Simulation summary

According to DFT (PBEsol), Cd1 O4 Zn3 (I-42m) has a lowest optical phonon frequency at Γ (imaginary shown as negative) of 101.9 1/cm.

At the DFT (PBEsol) level, an atomically thin sheet of Bi2 S1 Te2 (in-plane strain: +4%, biaxial) shows a m_h* (harmonic average over directions) of 0.805 m_e.

At the DFT (PBE) level, As1 Bi1 O6 Sr2 (I4/m) shows a m_h* (harmonic average over directions) of 1.003 m_e.

According to DFT (PBE), Mn5 Ni1 O8 (R-3m) (remark: not the ground state) has a mass density of 4.950 g/cm3, a mean nearest-neighbour (NN) spacing of 1.991 Å, an a-axis length of 6.055 Å, a c of 14.62 Å and a mean first-shell distance ⟨R⟩ for the Mn site of 2.018 Å.

According to PET-MAD-S 1.6 (machine-learned potential), Ge1 Mo1 O6 Sr1 (P312) has an atomic volume of 13 Å3/atom.

At the PET-OMAD-S (machine-learned potential) level, Mo1 Na2 O6 Zr1 (R3) shows a bulk elastic modulus of 113 GPa.

At the DFT (PBE) level, cadmium zirconate (R3c) (+3% [1-100] uniaxial strain) shows a calculated VBM–CBM gap of 2.6 eV.

According to DFT (PBEsol), Co2 Hf1 Si2 (I4/mmm) (-0.8% isotropic strain within the (001) plane) has a calculated VBM–CBM gap of 0.0 eV.

At the DFT (PBE) level, NaMgF3 (Pm-3m) (remark: without LO-TO splitting) shows a highest optical phonon frequency at Γ of 520 1/cm.

At the PW91 level, Br1 Cs1 Ge1 I2 (Pmmm) (under an applied pressure of 0.5 GPa) shows an atomic volume of 39 Å3/atom.

At the PET-OMat-S (machine-learned potential) level, Pb2P2S7 (C2) (-1% uniaxial strain along [001]) (remark: doubtful: it relaxed to a cell whose proportions differ from the given one's by over 8%) shows a strain-induced change in total energy of 0.144 meV/atom and a stress along the uniaxial loading direction (positive for tension) of -0.169 GPa.

At the rSCAN level, Ge1 Mg2 N4 Si1 (Pc) (+1% [100] uniaxial strain) shows an electron effective mass of 0.32 m_e.

According to SCAN, Hf1 N3 Nb1 Zr1 (P-3m1) (P-3m1 atomic arrangement with 33% mixed pairs) (remark: doubtful: it includes the strain energy of another functional's geometry) has a formation enthalpy of -1.7 eV atom⁻¹.

According to r2SCAN meta-GGA, Cu2SnS3 (Cc) (+1.2% biaxial strain in the (001) plane) has an a-axis length of 6.721 Å, a unit cell dimension b of 11.64 Å, a c of 6.623 Å, a mass density of 4.669 g/cm3, a mean nearest-neighbour (NN) spacing of 2.325 Å and a shortest Cu nearest-neighbour distance of 2.297 Å. In experiments on Cu2SnS3 (Cc), a = 6.653, b = 11.537, c = 6.665 Å (single crystal, single-crystal X-ray diffraction, on the paper's own axes). In experiments on unstrained Cu2SnS3 (monoclinic, Cc), the density is 4.708 g/cm³ (single crystal, X-ray density).

At the PBE0@PBE level, Ba4 Hf1 O6 (R-3c) shows a calculated VBM–CBM gap of 5.4 eV.

According to DFT-LDA, Ba1 Br1 I1 (P3m1) has an atomic volume of 42 Å3/atom.

According to r2SCAN meta-GGA, Na2 O2 Pt1 (Immm) (+1.5% [001] uniaxial strain) (remark: without LO-TO splitting) has a highest optical phonon frequency at Γ of 552 1/cm.

According to DFT (PBEsol), O9 S1 Te2 (Cmmm) (under an applied pressure of 4 GPa) has an average DOS within approximately ±0.4 eV of the Fermi level of 0.233 states/eV per atom.

At the DFT (PBE) level, TiAl (P-6m2) (+3% biaxial strain in the (0001) plane, other dimensions held) shows an average DOS within approximately ±0.2 eV of the Fermi level of 1.386 states/eV per atom, a mean Fermi velocity ⟨v_F⟩ of 2.783 10⁵ m/s, a strain-induced change in total energy of 19.24 meV/atom and an average in-plane stress (tensile positive) of 6.043 GPa.

At the DFT-LDA level, hexagonal close-packed rhenium (under an applied pressure of 10 GPa) shows an atomic volume of 14 Å3/atom. When Re (P63/mmc) at ambient pressure is measured, the volume is 14.71 Å³/atom (diffraction).

At the DFT (PBEsol) level, Heusler Ni2MnSn (ε_biax = +1.6% in the (111) plane, all other strains zero) shows an average DOS within approximately ±0.2 eV of the Fermi level of 0.656 states/eV per atom, a mean Fermi velocity ⟨v_F⟩ of 4.401 10⁵ m/s, a near-E_F spin polarization of -27.09 %, a highest spin moment of any atom of 3.425 μ_B, a strain-induced change in total energy of 7.317 meV/atom and an average in-plane stress (tensile positive) of 5.668 GPa.

According to SevenNet-l3i5 (machine-learned potential), Ag2 Nb1 O6 Ta1 (R-3) has a shear modulus (VRH average) of 60.24 GPa, a Hill-averaged Young's modulus of 161.4 GPa, an elastic stiffness c11 of 254.9 GPa, an elastic stiffness c12 of 113.7 GPa, an elastic stiffness c13 of 133.0 GPa and an elastic stiffness c33 of 237.9 GPa.

According to MACE-MPA-0 (machine-learned potential), Cd2 Hg1 Te6 Zn3 (P3m1) (P3m1 atomic arrangement with 10% mixed pairs) has a formation enthalpy of -0.4 eV atom⁻¹.

According to DFT (PBEsol), WC-type MoN (P-6m2) (+0.8% biaxial strain in the (0001) plane) has a lowest optical phonon frequency at Γ (imaginary shown as negative) of 494.7 1/cm.